Simulation summary

Compound, Symmetry, Theory, Bulk modulus B0 [GPa], lab value
K3Mn2Cl7, I4/mmm, r2SCAN+U+rVV10, 29, -
V₂Ni₃Pd, Pmm2, DFT (r2SCAN), 214, -
LaCrSi, Pnma, DFT (r2SCAN), 70, -
Ru4Al3P, Pmmm, DFT (r2SCAN), 231, -
La₈MgAl₇O₂₄, Pm-3m, DFT (r2SCAN), 201, -
La₃CoGa₃Si₂, P-62m, DFT (r2SCAN), 73, -
Co3O2F4, P-1, r2SCAN+U, 128, -
NbAs, Cmcm, DFT (r2SCAN), 167, "NbAs (tetragonal, I41md): bulk modulus 180 GPa (high-pressure XRD)"
Ti2Ta2NbB6, Cmmm, DFT (r2SCAN), 271, -
Hf4IrCu, P4/mmm, DFT (r2SCAN), 147, -
Ti₄Nb₄Sn₃, I4/mmm, DFT (r2SCAN), 140, -
Mg₂PdZn₆, C2/m, DFT (r2SCAN), 80, -
Hf3Cu4Sn2, P-62m, DFT (r2SCAN), 134, -
Sc₃Pd₄Si₄, Immm, DFT (r2SCAN), 147, -
MgFeAlCr₃O₈, P1, r2SCAN+U, 193, -
AgTaS₃, Cmcm, DFT (r2SCAN), 93, -
Ba₃Ga₂As₄, C2/c, r2SCAN+rVV10, 43, -
2H-MoS₂, P6₃/mmc, r2SCAN+rVV10, 58, "bulk modulus 53.4 GPa (powder, energy-dispersive synchrotron XRD in a diamond anvil cell)"
Er₃NiGaS₇, P6₃, DFT (r2SCAN), 70, -
Cu5Si, Cmmm, DFT (r2SCAN), 165, -
MgTe, P63/mmc, r2SCAN+rVV10, 52, -
Pt₃Ge₂Si₂, C2/m, DFT (r2SCAN), 157, -
La₄YCu₅, P4/mmm, DFT (r2SCAN), 60, -
Sc₂Pt₃Al₅, Cmc2₁, DFT (r2SCAN), 133, -
SrPdAuAl2, P4/nmm, DFT (r2SCAN), 84, -
MgNi2SbO6, R3, r2SCAN+U, 176, -
NpCl₃, P6₃/m, r2SCAN+rVV10, 41, -
HfF4, C2/c, DFT (r2SCAN), 149, -
MgZn₃, R-3m, DFT (r2SCAN), 78, -
CaLa2MnO6, R-3, r2SCAN+U, 138, -
Ba₂Au₂Al₆Ge₃, I4mm, DFT (r2SCAN), 60, -
SnVF₄, C2/c, r2SCAN+U, 58, -